Lu (P63/mmc), +3% biaxial strain in the (0001) plane, other dimensions held; GGA-PBEsol; resistivity ρ at 300 K 38.5 μΩ cm; vs experiment: unstrained Lu (P63/mmc): resistivity = 58.2 μΩ cm (polycrystal, 295 K, handbook value)
CHfNZr (P3m1, #156); GGA-PBEsol; resistivity ρ at 300 K 26.4 μΩ cm
CNb<sub>2</sub> (P-3m1, #164); r²SCAN; resistivity ρ at 300 K 23.0 μΩ cm; vs experiment: CNb2 (hcp, P63/mmc): resistivity = 65 μΩ cm (298 K)
AgRu<sub>3</sub> (I4/mmm, #139); r²SCAN; resistivity ρ at 300 K 30.1 μΩ cm
hexagonal NiSe; GGA-PBEsol; resistivity ρ at 300 K 25.7 μΩ cm
hcp Ag (P6<sub>3</sub>/mmc, #194), relaxed from hcp; GGA-PBEsol; resistivity ρ at 300 K 2.0 μΩ cm; vs experiment: Ag (Fm-3m): resistivity = 1.63 μΩ cm (bulk)
nickeline (AsNi) (P6<sub>3</sub>/mmc, #194), [0001] axis strained uniaxially by -1.5%; GGA-PBEsol; resistivity ρ at 300 K 17.3 μΩ cm; vs experiment: unstrained AsNi (niccolite, P63/mmc): resistivity = 200 μΩ cm (natural mineral sample)
hcp Li (P6<sub>3</sub>/mmc, #194), uniaxial strain ∥ [0001]: +3%, transverse dimensions constant; GGA-PBEsol; resistivity ρ at 300 K 9.6 μΩ cm; vs experiment: unstrained Li (Im-3m): resistivity = 8.47 μΩ cm (273 K)
CuZn (P6<sub>3</sub>/mmc, #194); GGA-PBEsol; resistivity ρ at 300 K 3.7 μΩ cm; vs experiment: CuZn (β, Pm-3m): resistivity = 4 μΩ cm (298 K, ordered, approximate, read from composition curve)
NaCl-type AsSn; r²SCAN; resistivity ρ at 300 K 9.4 μΩ cm; vs experiment: resistivity = 50 μΩ cm (298 K)
NiRu (R-3m, #166); GGA-PBEsol; resistivity ρ at 300 K 10.5 μΩ cm
Ti2AlC MAX phase (P63/mmc), +2% biaxial strain in the (0001) plane, other dimensions held; GGA-PBEsol; resistivity ρ at 300 K 12.5 μΩ cm; vs experiment: unstrained Ti2AlC (P63/mmc): resistivity = 39 μΩ cm (300 K)